CTe2 [Pbcn, #60] by HSE06+D3 (remark: doubtful) → electron effective mass m* 0.74 m_e
WSi7C8 [P3m1] by PET-OMat-S (machine-learned potential) → atomic volume 10.8 Å3/atom
IrLaSbO6 [P312, #149], -1.5% biaxial strain parallel to (0001) by DFT (LDA) → electronic density of states near the Fermi level (within about 0.2 eV) 0.694 states/eV per atom, spin polarisation of the electronic states near the Fermi level -49.08 %, largest local magnetic moment (spin contribution) 0.493 μB
Al2WOF5 [I4mm, #107], using the WTl2OF5 cell parameters by DFT-PBEsol (remark: doubtful: the average over energy may be far from the value at the Fermi level itself, and can even change the other way) → electronic density of states near the Fermi level (within about 0.2 eV) 0.609 states/eV per atom
Ni3Si [Pm-3m], +1% biaxial strain in the (110) plane by MS2 → calculated band gap E_g 0.00 eV [experiment: unstrained Ni3Si (Pm-3m): band gap 0 eV (metallic, no gap)]
Zn8HgMgSe6Te4 [C2, #5] by r2SCANh → calculated band gap E_g 1.76 eV
Zn2AuPd5Ca8 [Fmm2, #42], ordering with Fmm2 symmetry, 50% of pairs unlike by hybrid DFT (HSE06) (remark: doubtful: it includes the strain energy of another functional's geometry) → energy relative to the Fmm2 ordering with 33% unlike pairs 14.32 meV per atom
Mo2FeGaN [P4/mmm] by DFT-PBEsol → elastic tensor component C13 151.5 GPa, elastic tensor component C33 412.8 GPa, elastic tensor component C44 110.9 GPa, largest local magnetic moment (spin contribution) 1.378 μB, Poisson's ratio (Voigt–Reuss–Hill average) 0.294, polycrystalline longitudinal sound velocity 6.850 km/s
La6P2SbAs3 [Cm, #8] by DFT (r2SCAN) → atomic volume 30.0 Å3/atom
AgCd2GaS4 [I-42m] by SCAN0 → calculated band gap E_g 2.96 eV [experiment: AgCd2GaS4 (orthorhombic, Pmn21): optical gap 2.15 eV (300 K)]
Ru5NiCu4 [P3m1] by SevenNet-0 (machine-learned potential) → bulk modulus 180 GPa
CuAl2-type Sn2Fe by PET-OMat-S (machine-learned potential) → atomic volume 19.2 Å3/atom [experiment: volume 18.92 Å³/atom (295 K, diffraction)]